Calculated properties

orthorhombic GeSi₅ (Imm2, orthorhombic)
functional: PBE
volume per atom: 21.3 A^3/atom

orthorhombic CdB₄Ge (Pmmm, orthorhombic)
functional: PBE
volume per atom: 10.9 A^3/atom

tetragonal NbZrO₄ (P4/mmm, tetragonal)
functional: PBEsol
volume per atom: 10.5 A^3/atom

cubic ScN
functional: r²SCAN+rVV10
volume per atom: 11.4 A^3/atom
expt.: volume = 10.94 Å³/atom (diffraction)

trigonal Ga₂In₂S₂TeSe (P3m1, trigonal)
functional: PET-MAD-S 1.6+D3(BJ) (machine-learned potential)
volume per atom: 26.5 A^3/atom

tetragonal VTiHf₂N₄ (P4mm, tetragonal), [100] axis strained uniaxially by -2.4%
functional: PBEsol
volume per atom: 10.2 A^3/atom

LiZrNbAg (Pmm2)
functional: PBEsol+D3(BJ)-ATM
volume per atom: 16.8 A^3/atom

tetragonal CdYCsN₂ (P4̄m2, tetragonal)
functional: PET-MAD-S 1.6 (machine-learned potential)
volume per atom: 24.9 A^3/atom

orthorhombic Mo₃WTe₈ (Imm2, orthorhombic), +2% (010) biaxial strain
functional: rev-vdW-DF2
volume per atom: 26.1 A^3/atom

triclinic In₃AlSc₂N₆ (P1, triclinic), at 5 GPa
functional: SevenNet-0 (machine-learned potential)
volume per atom: 14.1 A^3/atom

trigonal PbSi₅C₆ (P3m1, trigonal), -3.6% (0001) biaxial strain
functional: PET-OMat-S (machine-learned potential)
volume per atom: 11.0 A^3/atom

alpha-quartz SiO₂ (P3₂21, trigonal), -2% (0001) biaxial strain
functional: PBEsol
volume per atom: 12.4 A^3/atom
expt.: unstrained SiO2 (P3221): volume = 12.55 Å³/atom (diffraction)

Cd6S3SeTe2 (P3m1), +1% biaxial strain in the (11-20) plane
functional: Stillinger-Weber (force field)
volume per atom: 28.5 A^3/atom

orthorhombic Al₆Cu₅Rh (Pmmm, orthorhombic)
functional: PBE
volume per atom: 13.5 A^3/atom

cubic FeMgBaH₆ (F4̄3m, cubic)
functional: SevenNet-0 (machine-learned potential)
volume per atom: 10.8 A^3/atom

tetragonal Zn₅STe₄ (I4/mmm, tetragonal)
functional: vdW-DF-C09
remark: doubtful: it relaxed to a cell whose proportions differ from the given one's by over 8%
volume per atom: 22.2 A^3/atom

TiW (Cmmm), -1% biaxial strain in the (001) plane
functional: PET-OMat-S (machine-learned potential)
volume per atom: 16.1 A^3/atom

monoclinic InTe (C2/m, monoclinic)
functional: LDA
volume per atom: 30.1 A^3/atom
expt.: InTe (Fm-3m): volume = 29.22 Å³/atom (diffraction)

monoclinic ZnCd₅S₅Se (P2, monoclinic), [001] axis strained uniaxially by -1.5%
functional: SevenNet-l3i5 (machine-learned potential)
volume per atom: 25.6 A^3/atom

rhombohedral Ti₈C₅ (R3̄m, rhombohedral), +1% (112̄0) biaxial strain
functional: GFN1-xTB (tight binding)
volume per atom: 12.0 A^3/atom

BN (P-6m2), at 4 GPa
functional: vdW-DF-cx
volume per atom: 8.1 A^3/atom
expt.: BN (F-43m) at ambient pressure: volume = 5.91 Å³/atom (diffraction)

hexagonal ReWS₂Se₂ (P6̄m2, hexagonal), +0.75% (0001) biaxial strain
functional: rev-vdW-DF2
volume per atom: 19.0 A^3/atom

hexagonal CoWGe (P6̄2m, hexagonal)
functional: PBEsol
volume per atom: 13.1 A^3/atom

cubic Cr₂MgO₄ (Fd3̄m, cubic)
functional: PBEsol
remark: not the ground state
volume per atom: 10.3 A^3/atom
expt.: volume = 10.33 Å³/atom (diffraction)

CdZn2Te3 (P3m1), -1% uniaxial strain along [1-100]
functional: bond-order (force field)
volume per atom: 29.4 A^3/atom

orthorhombic GeSiO₄ (Cmmm, orthorhombic)
functional: PBE
volume per atom: 8.9 A^3/atom

orthorhombic GeSi₃C₄ (Pmm2, orthorhombic), -3% (001) biaxial strain
functional: r²SCAN+rVV10
volume per atom: 10.7 A^3/atom

orthorhombic InAg₂ (Pmm2, orthorhombic), +2.4% (100) biaxial strain
functional: PBE+D3
volume per atom: 19.8 A^3/atom

orthorhombic PbSc₂S₄ (Pnma, orthorhombic), -1.2% (001) biaxial strain
functional: PBEsol
volume per atom: 20.7 A^3/atom
expt.: unstrained PbSc2S4 (Pnma): volume = 21.40 Å³/atom (diffraction)

tetragonal PbMg₂AsBr₃ (P4/mmm, tetragonal)
functional: PBE
volume per atom: 28.9 A^3/atom

orthorhombic InAlPSb (Pmm2, orthorhombic)
functional: MACE-MPA-0 (machine-learned potential)
volume per atom: 27.6 A^3/atom

SnSi2Ge3 (I-4m2)
functional: LDA
volume per atom: 23.0 A^3/atom